Computed values

compound, space group, system, functional, result, observed
Cr2MnSiSe6, "R3, No. 146", +2% biaxial strain in the (0001) plane, HSE06, maximum atom-resolved spin moment 4.557 μ_B; energy difference ΔE with respect to the unstrained lattice 7.195 meV/atom; half-trace of the in-plane stress tensor (compression negative) 2.769 GPa, -
CrRbSe2, "R-3m, No. 166", spins up-up-down-down, HSE06, maximum atom-resolved spin moment 3.102 μ_B; relative energy (ferromagnetic start = 0) 62.13 meV per Cr atom, -
RuBaSbO6, "P312, No. 149", -, MS-B86bl, maximum atom-resolved spin moment 1.986 μ_B; median energy of optical excitations 6.075 eV, -
DyAgCu4, F-43m, -2% biaxial strain in the (111) plane, PBEsol, maximum atom-resolved spin moment 4.769 μ_B; half-trace of the in-plane stress tensor (compression negative) -4.268 GPa, -
IrF4, "Fdd2, No. 43", at 5 GPa, HSE12s, maximum atom-resolved spin moment 0.772 μ_B, -
RuCs4O4, "C2/m, No. 12", -, rSCAN, maximum atom-resolved spin moment 1.377 μ_B, -
VIn2F6, "C2/m, No. 12", spins alternating (110) planes, r2SCAN, maximum atom-resolved spin moment 1.091 μ_B, -
SrMnSb2, P4/nmm, +1.5% biaxial strain in the (001) plane, HSE06, maximum atom-resolved spin moment 4.465 μ_B, "unstrained SrMnSb2 (orthorhombic Pnma): ordered moment = 4 μB (single crystal, for Mn, 80 K, single-crystal neutron diffraction)"
CuBa2Si2O7, "P-421m, No. 113", at 6 GPa, PBEsol+U, maximum atom-resolved spin moment 0.782 μ_B, -
Sr2NiTaO6, Fm-3m, -, HSE12, maximum atom-resolved spin moment 1.260 μ_B, -
Na2NiSnO4, P2/m, spins parallel, MS-PBEl, maximum atom-resolved spin moment 1.652 μ_B, -
rhombohedral FeBiO3, -, +5.4% shear strain between [0001] and [11-20], PBEsol+U, maximum atom-resolved spin moment 4.146 μ_B, "unstrained FeBiO3 (R3c): ordered moment = 3.8 μB (for Fe, approximate)"